First-principles data

K2CuCoO4 (I-4) by DFT (r2SCAN) → mean atomic volume 14 Å^3/atom
Cs3Ni2As3O10 (P1) by r2SCAN+U (remark: the magnetic order is undecided) → maximum on-site magnetic moment 1.72 μB, volume magnetization μ_0M 0.00 T
RbKCl2 (R-3m) by r2SCAN+rVV10 → mean atomic volume 33 Å^3/atom
ThAc2O4Br2 (I4/mmm) by r2SCAN+rVV10 → mean atomic volume 20 Å^3/atom
MoTi2Si6 (C222), compare: mixture by LDA against the same mixture → LDA decomposition energy (compound minus competing-phase mixture) 0.0 meV atom⁻¹
Li2WO4 (I-42d), no spin by DFT (PBE) → formation energy per atom -2.3 eV per atom [experiment: Li2WO4 (R-3): formation enthalpy -1603 kJ/mol]
CrAg2O4 (Fd-3m) by r2SCAN+U → formation energy per atom -1.1 eV per atom [experiment: CrAg2O4 (Pnma): formation enthalpy -731.5 kJ/mol (298 K, Barin's thermochemical tables)]
Co3U2Si (P6_3/mmc) by DFT (r2SCAN) → mean atomic volume 14 Å^3/atom
BiKTe2 (I4/mcm) by r2SCAN+rVV10 → mean atomic volume 36 Å^3/atom
VFeF8 (C2/m) by r2SCAN+U → formation energy per atom -2.7 eV per atom
CuNaO2 (C2/m) by hybrid DFT (HSE06) → computed E_g 2.5 eV
Co2TiSc3 (Fd-3m) by DFT (r2SCAN) → magnetic moment 0.0 μB per atom
TaNi2La3O9 (P-3m1) by r2SCAN+U → mean atomic volume 12 Å^3/atom
SnSrRa (Pnma) by DFT (r2SCAN) → density ρ 5.50 g cm⁻³, ΔE vs. competing phases -31 meV atom⁻¹, energy of cohesion 2.90 eV per atom
LiMn2O2(PO4) (P-1) by r2SCAN+U → magnetic energy difference ΔE = E_other − E_FM (lowest-energy other order) -55 meV per magnetic atom
CrLi3F6 (P-4n2) by r2SCAN+U (remark: the magnetic order is undecided) → maximum on-site magnetic moment 2.42 μB, volume magnetization μ_0M 0.36 T, magnetic energy difference ΔE = E_other − E_FM (lowest-energy other order) 0.0 meV per magnetic atom
ThRaBr6 (C2/c) by DFT (r2SCAN) → formation energy per atom -2.2 eV per atom
HAsOBr2 (P-1) by r2SCAN+D4 → density ρ 3.55 g cm⁻³
BaCaZn2 (Pmc21) by DFT (r2SCAN) → magnetic moment 0.0 μB per atom
HfPbTl2S4 (P2/m) by r2SCAN+rVV10 → magnetic moment 0.0 μB per atom
GaBeY (P-6m2), no spin by DFT (r2SCAN) → modulus of elasticity in shear 64 GPa, Young's modulus of elasticity 153 GPa
CrB-type MnB by DFT (PBE) → magnetic moment 0.9 μB per atom [experiment: saturation moment per atom 0.77 μB (10 K, vibrating-sample magnetometry)]
GaIn2MnO6 (R3m), double counting: following, kelvin: 600 by PBEsol+DMFT at 600 K, paramagnetic → paramagnetic DFT+DMFT gap 1.0 eV, largest long-lived local moment of the paramagnet along a single axis from dynamical mean-field theory 3.8 μB, largest equal-time local moment along one axis in DMFT 3.93 μB
KFePdF6 (F-43m) by r2SCAN+U → magnetic moment 0.3 μB per atom